First-principles data

Formula	Symmetry	System	observed	Theory	Calculated band gap [eV]
orthorhombic AuBiNb2O6	#25	under biaxial strain of -4.5% in the (100) plane, other dimensions fixed	-	DFT-PBEsol	0.61
MgCdZn2Si2O8	C2	-	-	PBE0@PBE	5.16
tetragonal KPd2As2	#123	-	-	DFT (LDA)	0.00
Na6ZnSn2	C2/m	-	-	DFT (LDA)	0.00
rhombohedral PbZnTe2	#166	with the lattice vectors of PbCdTe2	-	rSCAN	0.00
trigonal In2Ge2O5	#164	with the lattice vectors of Sc2Ge2O5	-	HSEsol	1.30
rhombohedral AlP (aluminum phosphide)	#166	with the lattice vectors of GaP	unstrained AlP (phase not stated): band gap = 2.45 eV (approximate)	HSE06@PBE	1.19
hexagonal NbN (niobium nitride)	#186	-	NbN (phase not stated): band gap = 0 eV (a metal, no gap)	rVV10	0.00
trigonal HgMn3Te4	#164	opposite spins on successive (10-10) layers	-	rSCAN	0.00
Ge2Sn3Si3	R3m	at 2 GPa	-	DFT-PBE	0.00
monoclinic CaBAs	#12	under biaxial strain of -3.6% in the (001) plane, other dimensions fixed	-	AM05	0.00
monoclinic Mg2Hg3STe4	#8	with the lattice vectors of Mg2Cd3STe4	-	HSE06@PBE	0.93
hexagonal Mg6LuSc	#187	-	-	DFT-PBE	0.00
ZrSSe	-	sheet	-	HSE03	1.38
cubic Mg4Se3S	#215	-	-	DFT-HSE06	3.74
cubic barium zirconate	-	+2.25% [001] uniaxial strain	unstrained BaZrO3 (perovskite, Pm-3m): band gap = 5.0 eV (powder, optical spectroscopy)	GW (G0W0 from PBEsol)	4.63